Calculated properties

* PbHfSr2O6 (Fm-3m): PBEsol (remark: without LO-TO splitting) maximum zone-center phonon frequency (no LO-TO splitting) 812 cm-1
* ordered InP0.25As0.75 (I-42m): PBE (remark: without LO-TO splitting) maximum zone-center phonon frequency (no LO-TO splitting) 287 cm-1
* R8 Si (R-3), at 2.5 GPa: EDIP (force field) (remark: doubtful: it relaxed to a cell whose proportions differ from the given one's by over 8%; without LO-TO splitting) maximum zone-center phonon frequency (no LO-TO splitting) 632 cm-1; vs experimental value: Si (diamond, Fd-3m) at ambient pressure: highest zone-centre phonon 519.5 cm⁻¹ (Raman)
* ordered Ge0.5Sn0.5Se2, sheet, +0.8% biaxial strain in its plane: LDA (remark: without LO-TO splitting) maximum zone-center phonon frequency (no LO-TO splitting) 283 cm-1
* BiCoZr (F-43m), -0.75% uniaxial strain along [110]: PET-OMAD-S (machine-learned potential) (remark: without LO-TO splitting) maximum zone-center phonon frequency (no LO-TO splitting) 224 cm-1
* Ge3N4 (P31c): r2SCAN (remark: without LO-TO splitting) maximum zone-center phonon frequency (no LO-TO splitting) 900 cm-1; vs experimental value: Ge3N4 (Fd-3m): highest zone-centre phonon 856 cm⁻¹ (powder, Raman spectroscopy)
* WMoCo6 (P-6m2): PET-OMat-S (machine-learned potential) (remark: without LO-TO splitting) maximum zone-center phonon frequency (no LO-TO splitting) 292 cm-1
* PdAgKBr4 (Pmmm): PBE (remark: without LO-TO splitting) maximum zone-center phonon frequency (no LO-TO splitting) 247 cm-1
* GeS (R3m): PBE (remark: without LO-TO splitting) maximum zone-center phonon frequency (no LO-TO splitting) 217 cm-1
* HgCu3C (Pm-3m), +2.4% biaxial strain in the (001) plane: MACE-MPA-0 (machine-learned potential) (remark: without LO-TO splitting) maximum zone-center phonon frequency (no LO-TO splitting) 487 cm-1
* ordered Sc0.5In0.5N (R-3m), -4.5% uniaxial strain along [0001], other dimensions held: MACE-MPA-0 (machine-learned potential) (remark: without LO-TO splitting) maximum zone-center phonon frequency (no LO-TO splitting) 532 cm-1
* ordered MoS0.5Se1.5, sheet, +4% uniaxial strain along a shortest lattice vector, other dimensions held: Stillinger-Weber (force field) (remark: without LO-TO splitting) maximum zone-center phonon frequency (no LO-TO splitting) 468 cm-1